{"compound": "monoclinic tantalum ditelluride", "space_group": "C2/m, No. 12", "method": "PBE+D3(BJ)", "unit-cell parameter a [Å]": 14.50, "length of lattice vector b [Å]": 3.605, "lattice parameter c [Å]": 9.247, "density ρ [g/cm³]": 9.572, "avg. NN distance rNN [Å]": 2.739, "conventional unit cell angle β [°]": 110.1, "experiment": "a = 14.76, b = 3.63, c = 9.32 Å (X-ray diffraction at room temperature, on the paper's own axes), density 9.4 g/cm³ (monoclinic, 298 K)"}
{"compound": "rhombohedral ordered In0.4Ga0.6P", "space_group": "R3m, No. 160", "method": "PBEsol", "ΔEf [eV atom⁻¹]": -0.29}
{"compound": "tetragonal Fe1 Hf1 Ta2", "space_group": "P4/mmm, No. 123", "method": "PET-OMat-S (machine-learned potential)", "ΔEf [eV atom⁻¹]": -0.02}
{"compound": "SnSe", "system": "sheet", "method": "r2SCAN", "remark": "doubtful: it relaxed to a cell whose proportions differ from the given one's by over 8%", "IP [eV]": 4.73}